DFT results

HSE06@PBE predicts that lithium chloride [Immm] (-2% biaxial strain in the (110) plane) has a calculated largest E$_g$ near the Fermi energy of 7.894 eV and a calculated ε(lowest unoccupied) − ε(highest occupied) of 7.894 eV. Measurements on unstrained LiCl (Fm-3m) find a band gap of 9.4 eV. PBE predicts that a Cu$_{i}^{×}$ center in lithium hexafluoroniobate [R$\bar{3}$] (-2% biaxial strain in the (0001) plane (cubic {111}), 32-atom supercell) has a calculated largest E$_g$ near the Fermi energy of 1.264 eV and a calculated ε(lowest unoccupied) − ε(highest occupied) of 0.021 eV. r2SCAN predicts that an Al$_{Ga}^{×}$ center in Al$_2$GaInN$_4$ [Cm] (32-site supercell) has a calculated largest E$_g$ near the Fermi energy of 2.256 eV and a calculated ε(lowest unoccupied) − ε(highest occupied) of 2.256 eV. PBEsol gives a V$_{Mn}^{×}$ center in a sheet of Bi$_2$MnTe$_4$ (28-atom simulation cell, biaxially strained in-plane by +0.8%) a calculated largest E$_g$ near the Fermi energy of 0.292 eV and a calculated ε(lowest unoccupied) − ε(highest occupied) of 0.000 eV.